DFT results

ZrTiO4 (Pc) by PBEsol → mean atomic volume 10.8 Å3/atom
In3AlGaN2Sb3 (Cm) by PET-MAD-S 1.6 (machine-learned potential) → mean atomic volume 23.0 Å3/atom
SrPb (P2_1/m) by PET-OMat-S (machine-learned potential) → mean atomic volume 37.6 Å3/atom; vs measured: SrPb (Cmcm): volume 35.66 Å³/atom (diffraction)
rock-salt carborundum by non-SCC DFTB (tight binding) → mean atomic volume 11.4 Å3/atom; vs measured: SiC (R3m): volume 10.33 Å³/atom (diffraction)
Cd4S3Se (Cm) by PET-MAD-S 1.6+D3(BJ) (machine-learned potential) → mean atomic volume 25.8 Å3/atom
BC8 germanium by revPBE → mean atomic volume 23.3 Å3/atom; vs measured: Ge (Fd-3m): volume 22.63 Å³/atom (diffraction)
Nb2SnS (Imm2) by PBEsol → mean atomic volume 18.0 Å3/atom
Hf2ZrTiO8 (P2) by PBE → mean atomic volume 13.6 Å3/atom
Au2MgZnPt8 (Cm) by PET-OMAD-S (machine-learned potential) → mean atomic volume 15.3 Å3/atom
ErRuNiSi2 (I-4m2) by MACE-MPA-0 (machine-learned potential) → mean atomic volume 15.7 Å3/atom
Te8Se (C2) by PBEsol → mean atomic volume 31.1 Å3/atom
tetragonal lanthanum carbide (I4/mmm) by PBEsol → mean atomic volume 16.5 Å3/atom; vs measured: volume 16.95 Å³/atom (diffraction)